First-principles data

Compound	Space group	Case	Functional	Volume [Å³/atom]	measured
β-Cr2N	-	-0.75% biaxial strain in the (0001) plane	PBEsol	9.3	unstrained Cr2N (P-31m): volume = 9.97 Å³/atom (diffraction)
GeO6Si2	C222, #21	-0.5% biaxial strain in the (001) plane	LDA	14.3	-
AlCu2GaO4	P-3m1, #164	-2% biaxial strain in the (0001) plane	PBEsol	10.1	-
Na2O6TaV	Fm-3m, #225	at 12 GPa	PBEsol	10.7	-
AgTa3W4	Pm, #6	-0.5% uniaxial strain along [010]	SevenNet-0 (machine-learned potential)	16.9	-
Ag7As4Fe	C2/c, #15	-	PBE	20.1	-
hexagonal CdSe	-	-0.5% uniaxial strain along [0001]	LDA	26.9	unstrained CdSe (P63mc): volume = 28.05 Å³/atom (diffraction)
cubic InP	F-43m, #216	-	PET-MAD-S 1.6 (machine-learned potential)	25.7	volume = 25.41 Å³/atom (diffraction)